Computed values

- GeBi4Te7 in P-3m1, +2% biaxial strain in the (0001) plane: HSE06@PBE (remark: doubtful: the step to a band edge, which was taken from another method's bands, may not hold here) calculated bandgap 0.5 eV; vs measured: unstrained GeBi4Te7 (layered, alternating Bi2Te3 quintuple and GeBi2Te4 septuple layers, PbBi4Te7 type, P-3m1): band gap 0.17 eV (single crystal, 23 K, ARPES)
- rock-salt hafnium(IV) carbide in No. 225, uniaxially strained by -3% along [001]: PBEsol calculated bandgap 0.0 eV
- safflorite (cobalt diarsenide) in No. 58, uniaxially strained by +1% along [100]: PBE calculated bandgap 0.0 eV; vs measured: unstrained CoAs2 (P21/c): band gap 0.35 eV (thermal gap, approximate)
- BaSc2HfO6 in No. 123, at the lattice parameters of BaAl2HfO6: HSE06 calculated bandgap 2.9 eV
- cubic BAs in F-43m: PBE calculated bandgap 1.2 eV; vs measured: band gap 1.83 eV (zincblende, single crystal, UV-Vis transmission)
- cubic Sr2ZnMoO6, at 2.5 GPa: HSE06@PBE calculated bandgap 4.0 eV; vs measured: Sr2ZnMoO6 (I4/m) at ambient pressure: band gap 2.7 eV (powder, diffuse reflectance)
- tetragonal lead(II) titanate: B3PW91 calculated bandgap 3.1 eV
- CdS in P63mc, at 1.5 GPa: r2SCAN calculated bandgap 1.6 eV; vs measured: CdS (wurtzite, zincblende) at ambient pressure: band gap 2.42 eV (300 K, direct)
- TiVO3 in No. 161, at the lattice parameters of CrVO3: HSE06 calculated bandgap 0.0 eV
- sodium lanthanum titanate in No. 123, applied [100]–[001] shear of +1.8%: PBE calculated bandgap 1.9 eV
- HfWO4 in No. 4, uniaxially strained by +2.4% along [100]: PBE calculated bandgap 0.0 eV
- h-boron nitride in No. 194, uniaxially strained by +2.4% along [11-20]: SCAN calculated bandgap 3.9 eV; vs measured: unstrained BN (hexagonal (hBN), P63/mmc): optical gap 5.9 eV (electron energy loss spectroscopy)
- ZrOSe in No. 129: PBEsol calculated bandgap 0.4 eV
- MnPtGe in No. 131: PBEsol calculated bandgap 0.0 eV
- InAl2P3 in No. 156, at the lattice parameters of InAl2As3: WC calculated bandgap 1.0 eV
- zirconium chloride in No. 13: GLLB-SC calculated bandgap 6.0 eV